Calculated properties

Crystal  Space group  Case  Method  Remark  Work function [eV]  experimental value
cupric selenide (CuSe)  Pmmn  2D form, 2 layers thick  r2SCAN+rVV10  -  5.13  -
graphite (carbon)  P6_3/mmc  2D form, 2 layers thick  DFT-LDA  -  4.73  C (graphene, P63/mmc): work function 4.34 eV (monolayer, film)
Pt3Hg(111) surface  Pm-3m  film thickness 9.2 Å  GGA-PBEsol  -  5.28  -
TaRu(11-20) surface  R-3m  film thickness 5.8 Å  GGA-PBEsol  -  4.12  -
TaW(100) surface  Cmmm  film thickness 4.8 Å  r²SCAN  -  3.64  -
MgGeBr6  -  Fe substituting for Ge in a sheet, 1 in 4  revPBE  doubtful  6.67  -
TaWSi4(010) surface  Cmmm  film thickness 11.9 Å  r²SCAN  -  4.36  -
ZrTiN2(110) surface  P4/mmm  film thickness 8.9 Å  GGA-PBEsol  -  2.40  -